- Sr2ZnSi in Amm2: HSE06 K_0 33 GPa
- cubic GeP2 in Pa-3: r2SCAN unit-cell parameter a 5.968 Å, mass density 4.206 g/cm³, average nearest-neighbour interatomic distance 2.257 Å, minimum distance from Ge to its nearest neighbors 2.524 Å, distance from germanium to the furthest atom in its first coordination sphere 2.524 Å
- tetragonal Si7Sn in P-4m2, +1.2% biaxial strain in the (001) plane: PET-MAD-S 1.6 (machine-learned potential) volume 22.1 Å^3/atom
- YSc2Au3 in P4/mmm: PET-OMat-S (machine-learned potential) C44 35.65 GPa, Poisson's ratio (Voigt–Reuss–Hill average) 0.376, speed of sound (longitudinal, polycrystalline) 3.547 km/s, transverse elastic wave velocity in the polycrystal 1.582 km/s, elastic Debye temperature θ_D 193.0 K
- triclinic BiO12Sb5W in P1: PBEsol speed of sound (longitudinal, polycrystalline) 3.122 km/s, transverse elastic wave velocity in the polycrystal 1.751 km/s, elastic Debye temperature θ_D 234.1 K
- tetragonal BeSe in P42/mnm, -1% uniaxial strain along [001]: r2SCAN unit-cell parameter a 6.290 Å, c 3.633 Å, mass density 4.066 g/cm³, average nearest-neighbour interatomic distance 2.206 Å, minimum distance from Se to its nearest neighbors 2.206 Å, distance from selenium to the furthest atom in its first coordination sphere 2.263 Å; vs experiment: unstrained BeSe (F-43m): density = 4.32 g/cm³
- tetragonal MoRhTa2 in P4/mmm: r2SCAN volume 16.3 Å^3/atom
- PdAuNiSn in P3m1: SCAN+rVV10 calculated band gap 0.00 eV
- ZnIn2SiO6 in R-3: r2SCAN heat of formation -2.00 eV atom⁻¹
- rhombohedral AlO4ScZn in R3m, -3.6% uniaxial strain along [0001]: r2SCAN unit-cell parameter a 3.260 Å, c 24.40 Å, mass density 4.464 g/cm³, average nearest-neighbour interatomic distance 1.902 Å, minimum distance from Al to its nearest neighbors 1.816 Å, distance from aluminum to the furthest atom in its first coordination sphere 1.883 Å
- hexagonal AlCOSc in P63mc, +0.8% uniaxial strain along [1-100]: PBEsol (remark: without LO-TO splitting) maximum zone-center phonon frequency (no LO-TO splitting) 803 cm⁻¹
- triclinic Cd2HgS2Se in P1: PBEsol0 calculated band gap 1.90 eV
- tetragonal AgBiOSe in P4/nmm, -3% biaxial strain in the (110) plane: MN12-SX calculated lowest direct band-gap energy E_dir 1.398 eV
- rhombohedral In2SY2 in R-3m: r2SCAN volume 26.5 Å^3/atom
- tetragonal Cr4Ga in I4/m: HSE06 heat of formation 0.81 eV atom⁻¹
- Cu2AlSi2 in P-3m1: r2SCAN mean density of states in a window of roughly ±0.2 eV centred on E_F 0.333 states/eV per atom
- TiS2 in Pa-3: TM mean density of states in a window of roughly ±0.4 eV centred on E_F 0.624 states/eV per atom
- D03-ordered AlFe3, -1% biaxial strain in the (001) plane: HSE06 calculated band gap 0.00 eV; vs experiment: unstrained AlFe3 (Fm-3m): band gap = 0 eV (metallic, no gap)
- hexagonal Cd3STe2 in P63mc: PBEsol heat of formation -0.43 eV atom⁻¹
- cubic BaMgMoO6Sr in F-43m, at 5 GPa: PBEsol frequency of the lowest Γ-point optical mode (negative values denote imaginary frequencies) -68.05 cm⁻¹, relative permittivity ε_r (electronic contribution, averaged over directions) 4.972, direction-averaged n(0) 2.230, birefringence Δn (n_e − n_o) 0.000
- orthorhombic CdSSeZn in Pmm2: GLLB-SC calculated lowest direct band-gap energy E_dir 1.970 eV; vs experiment: Cd0.5Zn0.5S0.5Se0.5 (wurtzite, P63mc): band gap = 2.45 eV (film, 300 K, optical transmission)
- rhombohedral PbS5Sn4 in R-3m: PBEsol C44 52.51 GPa, Poisson's ratio (Voigt–Reuss–Hill average) 0.268, speed of sound (longitudinal, polycrystalline) 4.260 km/s, transverse elastic wave velocity in the polycrystal 2.399 km/s, elastic Debye temperature θ_D 275.3 K
- hexagonal CdLaSn in P63/mmc: PBEsol K_0 61 GPa
- tetragonal AlCuTi2 in P4/mmm: EAM (force field) (remark: doubtful: it relaxed to a cell whose proportions differ from the given one's by over 8%; without LO-TO splitting) maximum zone-center phonon frequency (no LO-TO splitting) 312 cm⁻¹
- cubic Pt4RuTa in F-43m: PBEsol (remark: doubtful) net spin moment 0.19 μB/atom
- rhombohedral RaSeSrTe in R3m: PBEsol reciprocal of the direction-averaged inverse hole effective mass 0.410 mₑ
- orthorhombic CGe7 in Amm2, -1.6% biaxial strain in the (001) plane: PBEsol frequency of the lowest Γ-point optical mode (negative values denote imaginary frequencies) 47.78 cm⁻¹
- RbNaHgF6 in P312: PBEsol volume 19.4 Å^3/atom
- monoclinic CoPt3 in C2/m, +3.6% biaxial strain in the (001) plane: PBEsol mean density of states in a window of roughly ±0.2 eV centred on E_F 1.239 states/eV per atom, ⟨v_F⟩ 3.152 10⁵ m/s, spin polarization P close to the Fermi level -35.00 %, largest single-site spin moment (m_max) 2.071 μ_B, energy relative to the unstrained structure 39.69 meV per atom, average in-plane stress (tensile positive) 11.53 GPa; vs experiment: unstrained CoPt3 (L1_2 ordered, Pm-3m): ordered moment = 1.64 μB (for Co, bulk, chemically ordered, polarized neutron scattering)
- rhombohedral CGe4 in R3m: rev-vdW-DF2 mean density of states in a window of roughly ±0.2 eV centred on E_F 0.135 states/eV per atom
- trigonal AsGaIn5P5 in P3m1, +2% biaxial strain in the (11-20) plane, other dimensions held: PBEsol energy relative to the unstrained structure 9.172 meV per atom, average in-plane stress (tensile positive) 2.783 GPa
- trigonal Ag2AlO4Sc in P-3m1, 1 + 1 superlattice: PBEsol volume 12.3 Å^3/atom